With r2SCAN meta-GGA, we obtain for B1 YN an atomic volume of 14.7 Å³/atom. In experiments on YN (Fm-3m), the volume is 14.50 Å³/atom (diffraction).
Calculations on the orthorhombic MnFe₅Co₆ (001) surface (space group Immm, orthorhombic) with r2SCAN meta-GGA yield a surface energy of 2.70 J m-2.
Calculations on KScSe2 (space group R-3m) with r2SCAN meta-GGA yield an atomic volume of 26.1 Å³/atom.
Calculations on Sc5GeSe5 (space group C2/m) with r2SCAN meta-GGA yield a density ρ of 4.73 g/cm^3, an E_compound − E_competing phases of -18 meV atom⁻¹, an energy of cohesion of 5.12 eV atom⁻¹ and a DOS(EF) of 0.23 per eV per atom.
Calculations on Mg3Nb2O8 (space group Cmce) with r2SCAN+rVV10 yield a compression modulus of 112 GPa.
With r2SCAN meta-GGA, we obtain for trigonal Sr₂AgIn₃ (space group P3m1, trigonal) a compression modulus of 37 GPa.
Calculations on orthorhombic BiCd₂O₂(AsO₄) (space group Cmc2₁, orthorhombic) with strained cells' stresses (r2SCAN) yield a longitudinal modulus used as AMSET input of 104 GPa.
Calculations on Sc3Al (space group P63/mmc) with r2SCAN, from the optical spectrum yield a free-carrier plasma energy of 2.77 eV.